{"compound": "MgCo2Ga4Ge", "space_group": "P2, monoclinic", "method": "rev-vdW-DF2", "E_form [eV/atom]": -0.23}
{"compound": "NaAlSe2", "space_group": "Pna21, orthorhombic", "method": "r²SCAN", "E_form [eV/atom]": -1.22}
{"compound": "Ba2Sc2O5", "space_group": "Pbam, orthorhombic", "method": "r²SCAN", "E_form [eV/atom]": -3.42}
{"compound": "LiCa3ErO5", "space_group": "Cc", "method": "r²SCAN", "E_form [eV/atom]": -3.20}
{"compound": "AcCuSb2", "space_group": "I4/mmm, tetragonal", "method": "r²SCAN+rVV10", "E_form [eV/atom]": -0.80}
{"compound": "Fe3Sb2O10", "space_group": "P42/mnm, tetragonal", "method": "r²SCAN+U", "E_form [eV/atom]": -1.58}
{"compound": "tetraboron carbide (B4C)", "space_group": "Cm, monoclinic", "lab value": "B4C (R-3m): formation enthalpy = -71 kJ/mol (298 K)", "method": "r²SCAN", "E_form [eV/atom]": -0.13}
{"compound": "Y4Sc2O9", "space_group": "C2/m", "method": "r²SCAN", "E_form [eV/atom]": -3.84}
{"compound": "VBO4", "space_group": "I41/amd, tetragonal", "method": "r²SCAN", "E_form [eV/atom]": -2.34}
{"compound": "Zr3AsN3", "space_group": "P63/mcm, hexagonal", "method": "r²SCAN", "E_form [eV/atom]": -1.57}
{"compound": "Sr3Ge2As4", "space_group": "P-1", "method": "r²SCAN", "E_form [eV/atom]": -0.90}
{"compound": "Ca7Mg2Te4Se5", "space_group": "P-3m1, trigonal", "method": "r²SCAN", "E_form [eV/atom]": -1.93}
{"compound": "Ca3Ga2As2S2", "space_group": "R-3m, rhombohedral", "method": "r²SCAN", "E_form [eV/atom]": -1.52}
{"compound": "Ni8Zn3Ga3Sn10", "space_group": "R3m", "method": "r²SCAN", "E_form [eV/atom]": -0.19}
{"compound": "AgAu3Bi2", "space_group": "R-3m", "method": "r²SCAN+rVV10", "E_form [eV/atom]": 0.01}
{"compound": "MgAl6Si4C9", "space_group": "P21/c, monoclinic", "method": "HSEsol", "E_form [eV/atom]": -0.20}
{"compound": "ScNi4As2", "space_group": "P42/mnm, tetragonal", "method": "r²SCAN", "E_form [eV/atom]": -0.61}
{"compound": "MgTe6O13", "space_group": "R-3, rhombohedral", "lab value": "formation enthalpy = -2526 kJ/mol (at 298 K, by acid-solution calorimetry)", "method": "r²SCAN", "E_form [eV/atom]": -1.28}
{"compound": "Y3O2", "space_group": "P-3m1, trigonal", "method": "r²SCAN", "E_form [eV/atom]": -2.53}
{"compound": "K2B3C3", "space_group": "P321, trigonal", "method": "r²SCAN+rVV10", "E_form [eV/atom]": 0.09}
{"compound": "HgZn3Ga4Sb4Te4", "space_group": "Cm", "system": "no spin", "method": "r²SCAN+rVV10", "E_form [eV/atom]": -0.30}
{"compound": "HgS8", "space_group": "C2, monoclinic", "method": "r²SCAN+rVV10", "E_form [eV/atom]": 0.13}
{"compound": "GaNb7S16", "space_group": "P1", "system": "no spin", "method": "r²SCAN+rVV10", "E_form [eV/atom]": -1.09}
{"compound": "niobium monoarsenide (NbAs)", "space_group": "I41md, tetragonal", "method": "r²SCAN", "E_form [eV/atom]": -0.80}
{"compound": "Pd4Al3Sn", "space_group": "P21, monoclinic", "method": "GGA-PBEsol", "E_form [eV/atom]": -0.80}
{"compound": "AuVO4", "space_group": "C2/c, monoclinic", "method": "r²SCAN", "E_form [eV/atom]": -1.50}
{"compound": "TiS2", "space_group": "Pnma", "lab value": "TiS2 (P-3m1): formation enthalpy = -407 kJ/mol (powder, thermochemical tables of Kubaschewski et al.)", "method": "r²SCAN+rVV10", "E_form [eV/atom]": -1.48}
{"compound": "V2W2O11", "space_group": "Pbam, orthorhombic", "method": "r²SCAN", "E_form [eV/atom]": -2.29}
{"compound": "P-phase sodium metaniobate", "space_group": "Pbcm, orthorhombic", "lab value": "formation enthalpy = -1315.9 kJ/mol (298 K)", "method": "HSE06+D3", "E_form [eV/atom]": -2.61}
{"compound": "Mn2Fe3Al4", "space_group": "P-3m1, trigonal", "method": "r²SCAN", "E_form [eV/atom]": -0.23}
{"compound": "Ta2NbN3", "space_group": "P-6", "method": "r²SCAN", "E_form [eV/atom]": -1.35}
{"compound": "Ti4Ir2N3", "space_group": "P-3m1, trigonal", "method": "r²SCAN", "E_form [eV/atom]": -1.46}